Simulation summary

the (11-20) ordered In0.5Ga0.5Sb surface (space group P3m1) (4.4 Å film) was studied in PBE+D3(BJ), where its ionization potential equals 4.90 eV.
Within HSE06@PBE, a sheet of β-gallium(II) sulfide (1 layer) is found to have an ionization potential of 6.84 eV. In the lab, GaS (P63/mmc) shows an ionisation energy of 6.5 eV (ultraviolet photoemission in ultrahigh vacuum).
Within GGA-PBEsol, a (110) film of lead selenide (about 9 Å thick, with Mg for the outermost Pb) is found to have an ionization potential of 4.83 eV.
Within HSE06@PBE, a sheet of alpha-molybdenum ditelluride (3 layers) is found to have an ionization potential of 4.83 eV. Measurements on MoTe2 (P63/mmc) find an ionisation energy of 4.9 eV ((0001) face, photoemission).
Within r²SCAN, the (11-20) ScInO3 surface (space group R3c) (8.1 Å film) is found to have an ionization potential of 6.80 eV.
Within LDA, the (100) surface of GaAlP2 (space group P-4m2) (5.8 Å film) is found to have an ionization potential of 5.70 eV.
A sheet of Sn3S2Te2Se2 was studied in GGA-PBEsol (remark: doubtful), where its ionization potential equals 5.74 eV.
A sheet of ordered In0.5Ga0.5S (space group R3m) (2 layers) was studied in LDA (remark: doubtful), where its ionization potential equals 6.41 eV.
Within PBE+D3(BJ), the (100) In2AlP3 surface (space group Imm2) (8.1 Å film) is found to have an ionization potential of 5.26 eV.
Within SCAN, the (001) rutile tin dioxide surface (space group P4_2/mnm) (9.6 Å film) is found to have an ionization potential of 6.95 eV. As measured, SnO2 (P42/mnm) has an ionisation energy of 7.9 eV.
Within r²SCAN, the (10-10) ordered Mg0.5Zn0.5Se surface (space group R-3m) (6.6 Å film) is found to have an ionization potential of 5.04 eV.
A (11-20) film of Y2ScAlO6 (about 8 Å thick) was studied in GGA-PBEsol, where its ionization potential equals 6.09 eV.
the (11-20) ferroelectric lithium tantalate surface (5.1 Å film) was studied in LDA, where its ionization potential equals 6.60 eV.
Within r²SCAN+rVV10, the (001) rock salt silver chloride surface (10.9 Å film) is found to have an ionization potential of 5.78 eV. As measured, AgCl (Fm-3m) has an ionisation energy of 6 eV (photoemission threshold).
Within LDA, a sheet of Re3S4Cl (space group P-1) (1 layer) is found to have an ionization potential of 6.95 eV.
Within r²SCAN+D3(BJ)-ATM, a sheet of PtSeTe (space group P3m1) (1 layer) (remark: doubtful) is found to have an ionization potential of 4.97 eV.